{"compound": "VSbO2Se2", "space_group": "Cmmm", "method": "PBEsol", "volume [Å³ per atom]": 17.0}
{"compound": "BaPbZr2O6", "space_group": "#25", "method": "MACE-MPA-0 (machine-learned potential)", "bulk modulus [GPa]": 137}
{"compound": "NiMnSb", "space_group": "I-4m2", "method": "SCAN", "remark": "not the ground state", "density of states within about 0.4 eV of the Fermi level [states/eV per atom]": 0.451, "largest spin moment on one atom [μB]": 3.980, "lab value": "NiMnSb (F-43m): ordered moment 3.85 μB (for Mn, XMCD sum rules)"}
{"compound": "Ga2Al2P3As", "space_group": "#6", "system": "biaxially strained by +3.6% in the (100) plane", "method": "HSE06@PBE", "theoretical smallest direct gap [eV]": 1.607}